* CuInTe2 (copper indium telluride) (I-42d, no. 122): PBE0 elastic constant C33 65.7 GPa, elastic constant C44 29.7 GPa, elastic constant C66 29.8 GPa
* CsCl-type thallium bromide (Pm-3m, no. 221): vdW-DF3-opt2 elastic constant C33 42.6 GPa, elastic constant C44 10.4 GPa, elastic constant C66 10.4 GPa; vs observed: C44 = 7.57 GPa (cubic, single crystal, 298 K)
* modified-fluorite ruthenium dioxide: vdW-DF3-opt2 elastic constant C33 484 GPa, elastic constant C44 167 GPa, elastic constant C66 167 GPa; vs observed: C44 = 144 GPa (Brillouin scattering)
* Cr2GaC (chromium gallium carbide) (P63/mmc, no. 194): vdW-DF2 elastic constant C33 241 GPa, elastic constant C44 88.4 GPa, elastic constant C66 84.2 GPa
* chromium germanium carbide MAX phase (P63/mmc, no. 194): revPBE elastic constant C33 309 GPa, elastic constant C44 93.0 GPa, elastic constant C66 73.9 GPa
* half-Heusler titanium cobalt antimonide (F-43m, no. 216): OFR2 elastic constant C33 287 GPa, elastic constant C44 74.0 GPa, elastic constant C66 74.0 GPa
* chromium aluminum carbide MAX phase (P63/mmc, no. 194): r2SCAN+D3 elastic constant C33 361 GPa, elastic constant C44 136 GPa, elastic constant C66 146 GPa
* AlB2-type hafnium diboride: DFT-PBE elastic constant C33 443 GPa, elastic constant C44 258 GPa, elastic constant C66 264 GPa
* δ′-Al3Li (Pm-3m, no. 221): rev-vdW-DF2 elastic constant C33 132 GPa, elastic constant C44 37.6 GPa, elastic constant C66 37.6 GPa
* KI (potassium iodide) (Fm-3m, no. 225): rVV10 elastic constant C33 36.4 GPa, elastic constant C44 3.4 GPa, elastic constant C66 3.4 GPa; vs observed: C44 = 3.7 GPa (cubic, single crystal, 298 K)
* sylvanite (AgAuTe4): optB86b-vdW elastic constant C33 93.0 GPa, elastic constant C44 17.2 GPa, elastic constant C66 33.6 GPa
* B1 niobium carbide: optB86b-vdW elastic constant C33 691 GPa, elastic constant C44 171 GPa, elastic constant C66 171 GPa; vs observed: C44 = 150 GPa (rock salt, single crystal)